Calculated properties

* ZnTe (F-43m), +0.8% biaxial strain in the (001) plane: PBEsol (remark: without LO-TO splitting) highest optical phonon frequency at Γ 180 1/cm; vs lab value: unstrained ZnTe (zinc blende, F-43m): highest zone-centre phonon 177 cm⁻¹ (single crystal, 300 K, off-resonance Raman)
* Mn2Zn2N (Cmmm): MACE-MPA-0 (machine-learned potential) (remark: not the ground state; without LO-TO splitting) highest optical phonon frequency at Γ 386 1/cm